Simulation summary

β-Fe2PO5 in I41/amd by r2SCAN meta-GGA (remark: not the ground state) -> mean atomic volume 11.2 Å^3/atom; vs measured: volume 11.13 Å³/atom (17 K, diffraction)
AlZn2Au4 in I4/mmm, +0.8% (001) biaxial strain by DFT (PBEsol) (remark: doubtful) -> strain-induced change in total energy 0.368 meV/atom
LiYBaSe3 in Cmcm by MACE-MPA-0 (machine-learned potential) -> ΔHf -1.84 eV per atom
NiFr2H4 in I4/mmm by HSE06 hybrid DFT -> length of lattice vector a 6.366 Å, c-axis length 8.506 Å, ρ 4.901 g/cm3, mean nearest-neighbour (NN) spacing 2.007 Å, shortest Fr nearest-neighbour distance 3.177 Å, d_max from Fr to its first coordination shell 3.177 Å
Pb4CdSe3Te2 in R-3m by PET-OMat-S (machine-learned potential) -> mean atomic volume 30.7 Å^3/atom
FePt2Ni4 in C2/m by DFT (PBEsol) -> ρ 13.39 g/cm3, mean nearest-neighbour (NN) spacing 2.492 Å, length of lattice vector a 8.496 Å, unit-cell parameter b 2.627 Å, c-axis length 7.585 Å, β angle of the conventional unit cell 94.34 degrees
MgPd4Cu4 in I4/mmm by r2SCAN meta-GGA -> ΔHf -0.23 eV per atom
Fe5CoPd4 in Cmmm by SevenNet-l3i5 (machine-learned potential) -> mean atomic volume 13.5 Å^3/atom
PdFe7 in I4/mmm by r2SCAN meta-GGA -> DOS near EF (about ±0.2 eV) 0.423 states/eV per atom, spin polarisation in the vicinity of the Fermi level -39.32 %, Voigt–Reuss–Hill shear modulus 72.53 GPa, E_Hill 192.0 GPa, C11 285.8 GPa, C12 101.5 GPa
Mn6C in P-31m by DFT-LDA -> computed electronic band gap 0.00 eV
ordered PbS0.25Se0.25Te0.5 in Fmmm by PET-OMAD-S (machine-learned potential) -> bulk elastic modulus 46 GPa
Y2TeS in R-3m by HSE06 hybrid DFT -> lowest optical-branch frequency at the BZ center (negative for an imaginary mode) 120.0 1/cm
MoW5Nb in Fmm2, +1% (010) biaxial strain by HSE03 -> computed electronic band gap 0.00 eV
ordered MgSi0.5Ge0.5O3 in P1, under uniaxial strain of -0.75% in the [001] direction by DFT (PBEsol) (remark: doubtful: it relaxed to a cell whose proportions differ from the given one's by over 8%) -> harmonic average of the effective mass of holes over crystal directions 1.446 m_0, strain-induced change in total energy 0.118 meV/atom, uniaxial stress (tension positive) -0.679 GPa
Mg3MnO4 in Cmmm by r2SCAN meta-GGA (remark: not the ground state) -> largest single-site spin moment (m_max) 4.357 μB
PdMn5 in P-62m by r2SCAN meta-GGA -> mean atomic volume 11.1 Å^3/atom
NbS2 in P63mc by r²SCAN+D3(BJ) -> mean atomic volume 19.5 Å^3/atom
Al4Ni2WTi in Pmm2 by r2SCAN meta-GGA -> ΔHf -0.30 eV per atom
Hf2PtS2Se4 in Cm, +2% uniaxial strain along [001] by MACE-MPA-0+D3(BJ) (machine-learned potential) -> mean atomic volume 22.4 Å^3/atom
orthorhombic KCNS by r2SCAN meta-GGA -> mean atomic volume 20.9 Å^3/atom; vs measured: volume 20.93 Å³/atom (diffraction)
MoLi2Se4 in Fd-3m by vdW-DF-C09 -> harmonic average of the effective mass of holes over crystal directions 0.371 m_0, Voigt–Reuss–Hill shear modulus 15.39 GPa, E_Hill 39.48 GPa, C11 56.08 GPa, C12 17.39 GPa
TiLa2CaO6 in R-3 by HSE06 hybrid DFT -> photon energy at which the absorption coefficient reaches 10 μm⁻¹ 5.324 eV, reflectance at 589 nm 12.26 %, index of refraction at 589 nm 2.077, absorption index k at 589 nm 0.000, index of refraction at 193 nm 2.486, absorption index k at 193 nm 0.805
LaPbNaBr6 in P3 by PET-MAD-S 1.6 (machine-learned potential) -> ΔHf -1.91 eV per atom
ordered CaHf0.5Ti1.5Ir2 in C222 by vdW-DF-cx -> computed electronic band gap 0.00 eV